Simulation summary

r²SCAN predicts that SnSi2O6 (C222) has a theoretical minimum vertical band gap of 3.990 eV. HSE predicts that CdSnO3 (R-3c) (under biaxial strain of +1% in the (0001) plane) has a theoretical minimum vertical band gap of 2.341 eV and a median optical excitation energy of 9.609 eV. When unstrained CdSnO3 (Pnma) is measured, the band gap is 3.0 eV (powder).